cubic perovskite SrTiO3
functional: r2SCAN+D3(BJ)
one-third of the trace of the high-frequency dielectric tensor: 5.625
static refractive index n(0) averaged over directions: 2.372
n_e − n_o: 0.000
experimental value: electronic permittivity 5.1 (cubic perovskite, single crystal, ellipsometry), refractive index 2.409 (single crystal, at 589 nm); SrTiO3 (phase not stated): size of the birefringence 0.001 (single crystal, 99% 18O-substituted, ferroelectric, approximate low-temperature maximum, zero field, rotating analyzer)

Sr3Sc2O5S in P4/mmm, +1.5% equibiaxial strain in (001)
functional: r2SCAN
one-third of the trace of the high-frequency dielectric tensor: 4.203
static refractive index n(0) averaged over directions: 2.050
n_e − n_o: -0.008

Mg2CdZnSe3S in Cm
functional: PBEsol
one-third of the trace of the high-frequency dielectric tensor: 5.716
static refractive index n(0) averaged over directions: 2.391

NaNbO2 in R3m
functional: r2SCAN+D3(BJ)-ATM
one-third of the trace of the high-frequency dielectric tensor: 7.674
static refractive index n(0) averaged over directions: 2.770

ZnS in P63mc
functional: r2SCAN+D3(BJ)
one-third of the trace of the high-frequency dielectric tensor: 5.425
static refractive index n(0) averaged over directions: 2.329
n_e − n_o: 0.003
experimental value: ZnS (F-43m): refractive index 2.37 (at 589 nm); ZnS (phase not stated): electronic permittivity 5.13 (single crystal, square of refractive index extrapolated to long wavelength, prism refraction); ZnS (wurtzite, P63mc): size of the birefringence 0.02

Ba2BeN2 in I4/mmm, uniaxial strain ∥ [100]: +0.75%
functional: r2SCAN
remark: doubtful
one-third of the trace of the high-frequency dielectric tensor: 5.746
static refractive index n(0) averaged over directions: 2.397

Sr2HfPtO6 in C2/m, +1.5% equibiaxial strain in (001)
functional: GAM
one-third of the trace of the high-frequency dielectric tensor: 5.567
static refractive index n(0) averaged over directions: 2.359

B2 CaO
functional: r2SCAN
one-third of the trace of the high-frequency dielectric tensor: 4.131
static refractive index n(0) averaged over directions: 2.033
n_e − n_o: 0.000
experimental value: CaO (Fm-3m): electronic permittivity 3.27; CaO (cubic, Fm-3m): refractive index 1.8396 (single crystal, at 589 nm, 298 K)

K2AgSbO4 in I-4
functional: r2SCAN+D3(BJ)
remark: doubtful
one-third of the trace of the high-frequency dielectric tensor: 3.351
static refractive index n(0) averaged over directions: 1.831

Na5LiO6 in Cm
functional: r2SCAN+D3(BJ)
one-third of the trace of the high-frequency dielectric tensor: 2.357
static refractive index n(0) averaged over directions: 1.535

K2NaSb in F-43m
functional: PBEsol
remark: doubtful
one-third of the trace of the high-frequency dielectric tensor: 8.077
static refractive index n(0) averaged over directions: 2.842

Li2CdTiO4 in I-4
functional: PBEsol
one-third of the trace of the high-frequency dielectric tensor: 3.810
static refractive index n(0) averaged over directions: 1.952
n_e − n_o: 0.079

RbBrF6 in R-3m
functional: LDA
one-third of the trace of the high-frequency dielectric tensor: 2.414
static refractive index n(0) averaged over directions: 1.554
n_e − n_o: 0.033

CdZn3SeTe3 in Amm2, +1% equibiaxial strain in (010)
functional: r2SCAN
remark: doubtful
one-third of the trace of the high-frequency dielectric tensor: 7.532
static refractive index n(0) averaged over directions: 2.744

CaHOAt in C2/m
functional: PBEsol
one-third of the trace of the high-frequency dielectric tensor: 4.196
static refractive index n(0) averaged over directions: 2.048

LiGaSe2 in P-4m2
functional: PBEsol
remark: doubtful
one-third of the trace of the high-frequency dielectric tensor: 6.168
static refractive index n(0) averaged over directions: 2.483

CaZn3SeTe3 in R3m, -0.8% equibiaxial strain in (0001)
functional: r2SCAN+D3(BJ)-ATM
one-third of the trace of the high-frequency dielectric tensor: 6.534
static refractive index n(0) averaged over directions: 2.556

Bi6WO12 in R-3, +1.5% shear strain between [1-100] and [11-20]
functional: r2SCAN+D3(BJ)
one-third of the trace of the high-frequency dielectric tensor: 6.026
static refractive index n(0) averaged over directions: 2.455

zinc blende ZnSe in F-43m, pressure: 0.5 GPa
functional: r2SCAN
one-third of the trace of the high-frequency dielectric tensor: 6.398
static refractive index n(0) averaged over directions: 2.529
n_e − n_o: 0.000
experimental value: ZnSe (F-43m) at ambient pressure: electronic permittivity 5.9, refractive index 2.4 (infrared)

K4BeP2 in R-3m
functional: r2SCAN+D3(BJ)-ATM
one-third of the trace of the high-frequency dielectric tensor: 3.978
static refractive index n(0) averaged over directions: 1.994

InGa5ScN7 in R3m
functional: PBEsol
remark: doubtful
one-third of the trace of the high-frequency dielectric tensor: 6.679
static refractive index n(0) averaged over directions: 2.584

BaAu2O2 in I41/amd
functional: PBEsol
one-third of the trace of the high-frequency dielectric tensor: 6.884
static refractive index n(0) averaged over directions: 2.624

Sc3In2GaN6 in P3m1, +3.38% shear strain between [1-100] and [0001]
functional: r2SCAN+D3(BJ)
one-third of the trace of the high-frequency dielectric tensor: 6.264
static refractive index n(0) averaged over directions: 2.503

TaNbCo2Ge2 in P-4m2
functional: PBEsol
one-third of the trace of the high-frequency dielectric tensor: 21.22
static refractive index n(0) averaged over directions: 4.606